Simulation summary

r²SCAN gives Hg3Zn5S5Se3 (space group P3m1) (-1.2% biaxial strain in the (0001) plane) an E$_{strained}$ − E$_{unstrained}$ of 2.269 meV/atom and an average in-plane stress (σ$_{xx}$ + σ$_{yy}$)/2 (tensile > 0) of -1.336 GPa.
PET-OMAD-S (machine-learned potential) gives tetragonal Sc$_{2}$HfCdC (space group P4/mmm) a c$_{44}$ of 71.73 GPa, a ν$_{VRH}$ of 0.220, a longitudinal sound velocity v$_{l}$ (polycrystalline) of 5.361 km s⁻¹, a polycrystalline shear wave velocity of 3.214 km s⁻¹ and an elastic Debye temperature θ$_{D}$ of 404.2 K.
r²SCAN predicts that tetragonal LiNa$_{2}$AgI$_{4}$ (space group I$\bar{4}$2m) has a mean atomic volume of 38.9 Å3/atom.
PBEsol gives cubic Ba$_{4}$Zr$_{3}$PbO$_{12}$ (space group Im$\bar{3}$m) (-0.8% [111] uniaxial strain) (remark: without LO-TO splitting) a maximum zone-center phonon frequency (no LO-TO splitting) of 763 cm^-1.
PBEsol gives hexagonal TiNb$_{5}$N$_{6}$ (space group P$\bar{6}$2m) (remark: without LO-TO splitting) a maximum zone-center phonon frequency (no LO-TO splitting) of 672 cm^-1.
vdW-DF3-opt2 gives tetragonal AgHg$_{2}$InSe$_{4}$ (space group I$\bar{4}$2m) (remark: doubtful: it includes the strain energy of another functional's geometry) a ΔE$_{f}$ of -0.25 eV/atom.
r²SCAN gives orthorhombic Fr$_{2}$K$_{6}$Te$_{3}$Se (space group Fmm2) (remark: without LO-TO splitting) a maximum zone-center phonon frequency (no LO-TO splitting) of 128 cm^-1.
r²SCAN gives Ti$_{2}$ZnN MAX phase ((0001)-plane biaxial strain: +2%) an electronic density of states near the Fermi level (within about 0.2 eV) of 0.433 states/eV per atom, an E$_{strained}$ − E$_{unstrained}$ of 11.18 meV/atom and an average in-plane stress (σ$_{xx}$ + σ$_{yy}$)/2 (tensile > 0) of 6.871 GPa.
TASK gives cubic LiYC (space group F$\bar{4}$3m) a computed min. direct gap of 1.327 eV.
LAK gives PtS (space group P42/mmc) a mean atomic volume of 19.3 Å3/atom. Experimentally, it has a volume of 18.36 Å³/atom (diffraction).
PBEsol predicts that tetragonal Cs$_{2}$Mg$_{2}$AsSb (space group P4mm) has an elastic Debye temperature θ$_{D}$ of 187.0 K.
PET-OMAD-S+D3(BJ) (machine-learned potential) predicts that α-LiIO$_{3}$ ((0001)-plane biaxial strain: +1.6%) has a mean atomic volume of 12.3 Å3/atom. In experiments on unstrained LiIO3 (P63), the volume is 13.44 Å³/atom (diffraction).
r²SCAN gives PdCoO$_{2}$ delafossite ((0001)-plane biaxial strain: +1.2%) a min. optical phonon freq. at Γ (imag. as negative) of 162.2 cm^-1.
r²SCAN predicts that tetragonal Hf$_{2}$N$_{2}$O (space group I4/mmm) has a min. optical phonon freq. at Γ (imag. as negative) of 169.9 cm^-1, a relative permittivity ε$_{r}$ (electronic contribution, averaged over directions) of 4.940, a κ$_{ph}$(300 K) perpendicular to the c axis of 31.41 W/(m K) and an orientationally averaged refractive index in the long-wavelength limit of 2.223.
r2SCAN+rVV10 gives monoclinic Ba$_{2}$Ag$_{5}$AsSe$_{5}$S (space group Cm) an average electron effective mass of 0.51 m_e.
PET-OMAD-S (machine-learned potential) gives orthorhombic SnSi$_{5}$ (space group Imm2) an elastic Debye temperature θ$_{D}$ of 414.3 K.